PBEsol gives tetragonal As1 Ga1 In1 Sb1 (No. 119) an energy relative to the Pmm2 order of 3.380 meV/atom.
AM05 gives stishovite (SiO2) an energy relative to the P6222 structure of -0.66 meV/atom.
PBEsol predicts that Fe3Pt (P-4m2) has a volume of 12.0 Å³ per atom. Measurements on Fe3Pt (Pm-3m) find a volume of 12.97 Å³/atom (diffraction).
PBEsol gives LuAgNb4O12 (P-1) (remark: doubtful) a hole mass (harmonic mean over directions) of 5.811 m_e.
PET-OMAD-S (machine-learned potential) predicts that GeSi3O8 (P3) (+2.4% biaxial strain in the (0001) plane, other dimensions held) has an energy relative to the unstrained cell of 3.832 meV/atom and a mean in-plane stress, positive in tension of 1.485 GPa.
PBE gives tetragonal Hf1 S4 V1 (No. 115) a formation energy of -1.02 eV per atom.
r2SCAN+rVV10 predicts that β-ZrNI (biaxially strained by -1.5% in the (0001) plane, cell otherwise fixed) has a mean electron effective mass of 0.82 electron masses.
PET-OMat-S (machine-learned potential) gives wurtzite AlN (No. 186) (uniaxial [0001] strain of -1%) a lowest optical phonon at the zone centre (negative if imaginary) of 234.3 cm⁻¹.
PBE predicts that NaFe4BiO8 (R3m) (remark: not the ground state) has a density of 5.854 g/cm³, a mean distance to the nearest neighbour of 1.987 Å, a lattice constant a of 5.962 Å, a lattice constant c of 16.12 Å and a mean distance from the Fe site to its first shell of neighbours of 2.021 Å.
PBE0 predicts that trigonal S3 Se3 Ti1 Zr2 (No. 156) (remark: doubtful: the step to a band edge, which was taken from another method's bands, may not hold here) has a theoretical band gap of 1.33 eV.
LDA (VWN) gives tetragonal S1 Zr1 (No. 129) (+1% (100) biaxial strain) a density of states within about 0.2 eV of the Fermi level of 0.667 states/eV per atom and a mean Fermi velocity of 4.837 10⁵ m/s.
PBE+D3(BJ) predicts that trigonal Mn2 Sb2 Te5 (No. 164) has a lattice constant a of 4.140 Å, a lattice constant c of 16.69 Å, a density of 6.644 g/cm³, a mean distance to the nearest neighbour of 2.903 Å, a shortest distance from Te to its first shell of neighbours of 2.844 Å and a longest distance from Te to its first shell of neighbours of 3.167 Å.
PBEsol gives rhombohedral Fe1 Ni1 Pd1 Pt1 (No. 160) a density of states within about 0.2 eV of the Fermi level of 1.004 states/eV per atom, a mean Fermi velocity of 3.459 10⁵ m/s, a spin polarisation near the Fermi level of -47.27 % and a largest spin moment on one atom of 2.832 μB.
LDA (VWN) gives trigonal Co1 Mn1 Pt2 (No. 156) (remark: not the ground state) a density of states within about 0.2 eV of the Fermi level of 2.003 states/eV per atom, a mean Fermi velocity of 1.913 10⁵ m/s, a spin polarisation near the Fermi level of 9.42 % and a largest spin moment on one atom of 2.199 μB.
HSE06@PBE gives tetragonal Hf3 O8 Zr1 (No. 111) (+0.8% (001) biaxial strain) a theoretical smallest direct gap of 6.368 eV.
PET-OMat-S (machine-learned potential) gives rhombohedral Co1 Fe2 Pd1 (No. 160) (remark: without LO-TO splitting) a highest zone-center phonon frequency of 270 cm⁻¹.
HSE06 predicts that Sn2Si3Ge5 (I-4m2) has a theoretical smallest direct gap of 0.735 eV.
r²SCAN gives monoclinic As1 Ga3 O12 P2 (No. 5) (biaxially strained by +1.6% in the (100) plane, cell otherwise fixed) a lowest optical phonon at the zone centre (negative if imaginary) of 47.28 cm⁻¹, a mean electronic relative permittivity of 2.662 and a long-wavelength refractive index (mean over directions) of 1.632.
mBJ predicts that tetragonal Ba1 Hf1 O6 Pb1 Zr1 (No. 82) has a theoretical band gap of 4.42 eV.
PET-MAD-S 1.6 (machine-learned potential) predicts that CdHgS2 (Pmn21) (on the lattice of CdHgSe2) has a shear modulus (Hill average) of 18.24 GPa, a Young's modulus (Hill average) of 45.20 GPa, a Poisson's ratio (Hill average) of 0.239, a longitudinal speed of sound in a polycrystal of 3.157 km/s, a transverse speed of sound in a polycrystal of 1.849 km/s and an elastic Debye temperature of 197.9 K.
r2SCAN+rVV10 gives monoclinic Al1 In2 N4 Y1 (No. 10) an elastic Debye temperature of 566.9 K.
revTPSS predicts that orthorhombic Al3 Ru2 Ti3 (No. 25) has a theoretical band gap of 0.00 eV.
WC gives monoclinic Li7 Na1 O4 (No. 8) (remark: doubtful) a hole mass (harmonic mean over directions) of 2.963 m_e.
PBE predicts that rhombohedral B1 Ge2 Nb1 (No. 160) has a volume of 15.6 Å³ per atom.
optB88-vdW predicts that TiSi2O6 (C222) (remark: doubtful) has a mean electron effective mass of 3.76 electron masses.
PBEsol gives a sheet of VOBr (+0.75% biaxial strain in its plane) a work function of 4.99 eV.
PET-MAD-S 1.6 (machine-learned potential) predicts that trigonal Al3 As1 P2 (No. 156) ([1-100]–[11-20] shear strain: +4.5%) has an energy relative to the unstrained cell of 6.228 meV/atom and a shear stress of 2.149 GPa.
PET-OMat-S+D3(BJ) (machine-learned potential) predicts that tetragonal S2 Sn1 (No. 122) (remark: doubtful: it relaxed to a cell whose proportions differ from the given one's by over 8%; without LO-TO splitting) has a highest zone-center phonon frequency of 345 cm⁻¹. Experiment gives S2 Sn1 (P-3m1) a highest zone-centre phonon of 339 cm⁻¹ (single crystal, room-temperature far-infrared reflectivity).
LDA gives hexagonal Ge1 Pb1 (No. 186) a density of states within about 0.2 eV of the Fermi level of 0.172 states/eV per atom.
PBE predicts that orthorhombic Ag1 Al4 Cu2 Ni1 (No. 47) has a density of states within about 0.2 eV of the Fermi level of 0.226 states/eV per atom.
PBE predicts that hexagonal Co4 Ge1 P1 (No. 187) has a formation energy of -0.19 eV per atom.
PBE+D3 predicts that half-Heusler MgAuSn (F-43m) (-1.2% uniaxial strain along [110]) has a density of states within about 0.2 eV of the Fermi level of 0.330 states/eV per atom, a mean Fermi velocity of 10.39 10⁵ m/s, an energy relative to the unstrained cell of 0.975 meV/atom and a uniaxial stress, positive in tension of -1.072 GPa.